Task: estimate the r2SCAN+rVV10 result for orthorhombic ZnDy2S4 (space group Pnma, #62).
Answer: volume per atom 24 Å³/atom

Q: What does HSE06+D3 give for SiSe2 (space group Fdd2)?
A: The volume per atom is 26 Å³/atom.
Measurements on SiSe2 (Ibam) find a volume of 28.28 Å³/atom (diffraction).

Task: estimate the r2SCAN+U result for monoclinic zirconium titanate (ZrTiO4) (space group P2/c, #13).
Answer: volume per atom 11 Å³/atom

Q: What does r²SCAN give for ScZrRu2 (space group Fm-3m)?
A: The volume per atom is 17 Å³/atom.

Task: estimate the r²SCAN result for 1T-silicon disulfide (space group P-3m1, #164).
Answer: volume per atom 19 Å³/atom
In experiments on SiS2 (I-42d), the volume is 21.34 Å³/atom (diffraction).

Q: What does r2SCAN+rVV10 give for monoclinic RbCO2N5 (space group Cc, #9)?
A: The volume per atom is 14 Å³/atom.
When RbCO2N5 (Cc) is measured, the volume is 14.79 Å³/atom (100 K, diffraction).

Q: What does r2SCAN+rVV10 give for CdAl4Sb4S (space group I-4)?
A: The volume per atom is 28 Å³/atom.

Q: What does r2SCAN+rVV10 give for rhombohedral SnSi3Te4 (space group R3m, #160)?
A: The volume per atom is 28 Å³/atom.

Task: estimate the optB86b-vdW result for rhombohedral As3Se2 (space group R-3m, #166).
Answer: volume per atom 22 Å³/atom

Task: estimate the r2SCAN+U result for quadruple perovskite Cr4Cu3LaO12.
Answer: volume per atom 10 Å³/atom

Task: estimate the r2SCAN+rVV10 result for rhombohedral Sn2Ni2TiSc (space group R3m, #160).
Answer: volume per atom 18 Å³/atom

Task: estimate the HSE06+D3 result for tetragonal SnGa2Te (space group I-42d, #122).
Answer: volume per atom 29 Å³/atom

Q: What does r2SCANh give for delafossite AgInO2 (space group R-3m)?
A: The volume per atom is 15 Å³/atom.
Measurements on it find a volume of 14.63 Å³/atom (diffraction).

Task: estimate the r²SCAN result for tetragonal Al2AuPd4Y (space group I4/mmm, #139).
Answer: volume per atom 16 Å³/atom

Task: estimate the r²SCAN result for orthorhombic ruthenium ditelluride.
Answer: volume per atom 23 Å³/atom
As measured, it has a volume of 22.66 Å³/atom (diffraction).

Q: What does r²SCAN give for Ca4TeSe3 (space group R3m)?
A: The volume per atom is 37 Å³/atom.

Task: estimate the r²SCAN result for triclinic Ni3Cu2Li5O10 (space group P-1, #2).
Answer: volume per atom 8 Å³/atom

Task: estimate the r²SCAN result for tetragonal In2Ba4N (space group I41/amd, #141).
Answer: volume per atom 35 Å³/atom

Q: What does r²SCAN give for monoclinic CoFe5Ge6 (space group P2/m, #10)?
A: The volume per atom is 14 Å³/atom.

Q: What does r2SCAN+U give for monoclinic Ni4Zn3Sb2O12 (space group C2/c, #15)?
A: The volume per atom is 11 Å³/atom.

Q: What does HSE give for ZnAlPS (space group R3m)?
A: The volume per atom is 20 Å³/atom.

Task: estimate the r²SCAN result for Hg2ZnTe3 (space group Cc).
Answer: volume per atom 33 Å³/atom

Q: What does r²SCAN give for scheelite gadolinium vanadate?
A: The volume per atom is 12 Å³/atom.
Experimentally, GdVO4 (I41/amd) has a volume of 13.63 Å³/atom (diffraction).

Q: What does r2SCANh give for trigonal langasite (La3Ga5SiO14) (space group P3, #143)?
A: The volume per atom is 13 Å³/atom.